Formula, Symmetry, System, Method, Remark, Highest zone-center phonon [cm⁻¹], measured
Ba4 Cu1 O6 Zn1, C2/m, -, SevenNet-l3i5 (machine-learned potential), without LO-TO splitting, 492, -
Pt3 S8 Sn1, C2/m, lattice fixed to that of SnPt₃Se₈, rVV10, without LO-TO splitting, 291, -
Cd1 Mg1 S1 Te1, Pm, -, r²SCAN, without LO-TO splitting, 334, -
germanium disulfide, Fdd2, -, GGA-PBEsol, without LO-TO splitting, 428, -
Ga2 In3 Rh1, Immm, -, HSE, without LO-TO splitting, 198, -
β-molybdenum digermanide, -, [100] axis strained uniaxially by -1.2%, r²SCAN, without LO-TO splitting, 265, -
C1 Hf3 N3 Zr1, Pmmm, -, GGA-PBEsol, without LO-TO splitting, 612, -
Ca3AlGa2Si2NbO14, C2, "+1% uniaxial strain along [100], other dimensions held", r²SCAN, without LO-TO splitting, 996, -
P2 Se1, P2₁/m, under biaxial strain of +1.5% in the (001) plane, r2SCAN+D3(BJ), without LO-TO splitting, 454, -
NiBi2, C2/m, at 1.5 GPa, GGA-PBEsol, without LO-TO splitting, 221, -
cupric oxide, P4₂/mmc, under biaxial strain of +4.5% in the (100) plane, PET-MAD-S 1.6 (machine-learned potential), without LO-TO splitting, 470, "unstrained CuO (monoclinic tenorite, C2/c): highest zone-centre phonon = 633.5 cm⁻¹ (powder, in situ Raman)"
HgSnSe, Cmme, -, rVV10, without LO-TO splitting, 137, -
Cu1 Ta2 W1, Fm3̄m, -, vdW-DF-cx, without LO-TO splitting, 193, -
B1 zinc oxide, -, [111] axis strained uniaxially by -0.5%, GGA-PBEsol, without LO-TO splitting, 238, "ZnO (P63mc): highest zone-centre phonon = 552 cm⁻¹ (the silent B1 mode, at 10 K, by inelastic neutron scattering, on a single crystal)"
TeO3, R-3c, -1.6% biaxial strain in the (10-10) plane, r²SCAN, without LO-TO splitting, 864, -
Zr3Ti6CN2, C2/m, +2.4% biaxial strain in the (001) plane, HSE, without LO-TO splitting, 643, -
Cu1 Hf4 N2 Zn1, P6̄m2, -, PET-MAD-S 1.6 (machine-learned potential), without LO-TO splitting, 508, -
Hf1 Pt1 Zn1, Cmcm, -, SevenNet-l3i5 (machine-learned potential), without LO-TO splitting, 218, -
fluorite-type platinum dialuminide, -, under +3.38% shear between [001] and [110], GGA-PBEsol, without LO-TO splitting, 299, -
Lu2In, P63/mmc, -, SevenNet-l3i5 (machine-learned potential), without LO-TO splitting, 114, -
Co1 Si1 Ti1, P4/nmm, -, r²SCAN, without LO-TO splitting, 430, -
scandium vanadate, Cmcm, -, r²SCAN, without LO-TO splitting, 954, "ScVO4 (I41/a): highest zone-centre phonon = 826.1 cm⁻¹ (powder, Raman)"
Al2 Cu2 Ni1 Rh1 Ta2, P4̄m2, -, GGA-PBEsol, without LO-TO splitting, 309, -
B3 Ca4 Li1 N6, Im3̄m, -, LDA, without LO-TO splitting, 1772, -